DFT results

formula, space group, system, theory, remark, theoretical band gap [eV], expt.
L12 PdCu3, "Pm-3m, #221", "(311) face, film 6.6 angstroms in thickness", HISS, -, 0.00, "bulk PdCu3 (Fm-3m): band gap 0 eV (a metal, no gap)"
ordered Mg0.5Zn0.5Sc, "Fm-3m, #225", "(110) face, film 4.8 angstroms in thickness", PBEsol, -, 0.00, -
Hf3TiS4Se4, Pm, "sheet, 1 layer", r²SCAN+rVV10, -, 0.60, -
Cs3F2Cl, P-3m1, -, LDA, -, 4.50, -
Mg3La3Au2In, "P-62m, #189", "(10-10) face, film 6.5 angstroms in thickness", HSE06, -, 0.00, -
Co2Ni3, "I4/mmm, #139", "(101) face, film 9.7 angstroms in thickness", r2SCAN, -, 0.00, -
FeSi, -, "slab model of the (110) surface, approx. thickness 14 Å, Ru instead of the outermost Fe", HSE06, -, 0.00, -
CsCdInP2, "C2/m, #12", "(100) face, film 6.8 angstroms in thickness", sX-LDA, -, 1.13, -
Cs2N3Br, "P4/mbm, #127", -, M06-SX, -, 5.31, -
Pb3Sn3SeTe5, "P2/m, #10", "(110) face, film 7.7 angstroms in thickness", HSE06, -, 1.05, -
CaNiSi3, "I4mm, #107", -, HSE12s, -, 0.00, -
SrCaZn2Si2, "P-3m1, #164", "(11-20) face, film 10.5 angstroms in thickness", HISS, -, 0.38, -
LiYbO2, -, "slab model of the (001) surface, approx. thickness 7 Å, Er instead of the outermost Yb", r2SCAN, doubtful: the cell isn't fully relaxed; 4f levels left out, 2.51, -
CuZn2P2O8, "P-1, #2", "(001) face, film 18.4 angstroms in thickness", HSE06, -, 3.81, -
Cu4Zr2Te5S, Cm, -, vdW-DF-C09, doubtful: the gap is so narrow that the bands may be crossed or inverted, 0.14, -
Zr2PtPd, "Pmn21, #31", -, PBEsol, -, 0.00, -
Al, "R-3m, #166", "(10-10) face, film 10.7 angstroms in thickness", HISS, -, 0.00, "bulk Al (Fm-3m): band gap 0 eV (a metal, no gap)"
Y3Ag2Si4, C2/m, "(010) surface, 8.4 Å film", HSE12s+SOC, -, 0.00, -
La3Bi7, -, "slab model of the (010) surface, approx. thickness 13 Å, Sb instead of the outermost Bi", BEEF-vdW, -, 0.00, -
Co2Pd2Ni, R3m, "(11-20) surface, 7.8 Å film", HSE06, -, 0.00, -
La3Ag3In, "P-1, #2", -, PBEsol, doubtful: it relaxed to a cell whose proportions differ from the given one's by over 8%, 0.00, -
LaTi2B2, "Fmmm, #69", -, SOGGA11, -, 0.00, -
Ta2AgAl3, "P63/mmc, #194", "(10-10) face, film 9.0 angstroms in thickness", SOGGA, -, 0.00, -
Y5RuCu4, "P4/mmm, #123", "(101) face, film 10.0 angstroms in thickness", HSE06, -, 0.00, -
Ba3TaN3, "Cmcm, #63", -, PBEsol, -, 0.36, -
V8Ru, "I4/mmm, #139", "(101) face, film 11.2 angstroms in thickness", HISS, -, 0.00, -
CsHg2GaSe4, I222, "(001) surface, 4.6 Å film", HISS, -, 3.53, -
arsenopyrite-type FeAsTe, -, -, HSE06, -, 1.65, -
Hf3N4, "R-3m, #166", -, HSE12, -, 2.34, "Hf3N4 (I-43d): band gap 1.8 eV (at an unstated temperature, by x-ray absorption and emission)"
NaAcTe2, "R-3m, #166", -, HSE06, -, 2.36, -
ordered SnS0.2Te0.8, "R-3m, #166", "(11-20) face, film 4.4 angstroms in thickness", LDA, -, 0.90, -
RbFeMo2O8, "P-3, #147", -, HSEsol, not the ground state, 3.57, -